{"compound": "AuCd₃", "space_group": "Pm3̄m", "system": "+1.6% (001) biaxial strain, out-of-plane dimension fixed", "method": "GGA-PBEsol", "electronic density of states near the Fermi level (within about 0.2 eV) [states/eV per atom]": 0.304, "strain energy per atom [meV per atom]": 4.404, "average in-plane stress (tensile positive) [GPa]": 2.591}
{"compound": "L10 FeNi", "method": "r²SCAN", "electronic density of states near the Fermi level (within about 0.2 eV) [states/eV per atom]": 0.550, "Fermi-surface average of v_F [10⁵ m/s]": 5.618, "spin polarisation near the Fermi level [%]": -53.27, "highest spin moment of any atom [Bohr magnetons]": 2.859, "measured": "FeNi (alloy, Fm-3m): ordered moment = 2.6 μB (for Fe, neutron diffuse scattering)"}
{"compound": "AuIn", "space_group": "Pm3̄m", "method": "GGA-PBEsol", "electronic density of states near the Fermi level (within about 0.2 eV) [states/eV per atom]": 0.441, "energy relative to the Cmmm phase [meV per atom]": 27.94}
{"compound": "Ag₃Sb", "space_group": "Pmm2", "method": "PBEsol+D3(BJ)", "electronic density of states near the Fermi level (within about 0.2 eV) [states/eV per atom]": 0.274, "Fermi-surface average of v_F [10⁵ m/s]": 9.300}
{"compound": "CoPt3Ge2Si2", "space_group": "Pm", "method": "GGA-PBE", "electronic density of states near the Fermi level (within about 0.2 eV) [states/eV per atom]": 0.316}
{"compound": "HfN₅NbTi₃", "space_group": "I4mm", "method": "r²SCAN", "electronic density of states near the Fermi level (within about 0.2 eV) [states/eV per atom]": 0.361}
{"compound": "C₅Ta₃W₂", "space_group": "Immm", "system": "(001) plane strained biaxially by +0.5%", "method": "r²SCAN", "electronic density of states near the Fermi level (within about 0.2 eV) [states/eV per atom]": 0.388}
{"compound": "cubic Laves phase Ir₂Sr", "method": "TPSS", "electronic density of states near the Fermi level (within about 0.2 eV) [states/eV per atom]": 0.966}